Q: What does r2SCAN+SOC give for AlPt6Zr (P4/mmm)?
A: The enthalpy of formation is -0.9 eV atom⁻¹.

Q: What does r2SCAN give for SnPb2SeTe2 (Immm) (remark: doubtful: it includes the strain energy of another functional's geometry)?
A: The enthalpy of formation is -0.5 eV atom⁻¹.

Task: estimate the rMS-RPBEl result for CrB2 (chromium diboride) (R-3m).
Answer: enthalpy of formation -0.3 eV atom⁻¹
Experimentally, CrB2 (P6/mmm) has a formation enthalpy of -119.4 kJ/mol (298 K, solute-solvent drop calorimetry).

Task: estimate the r2SCAN result for BiInCu2Ni2 (P-6m2).
Answer: enthalpy of formation 0.1 eV atom⁻¹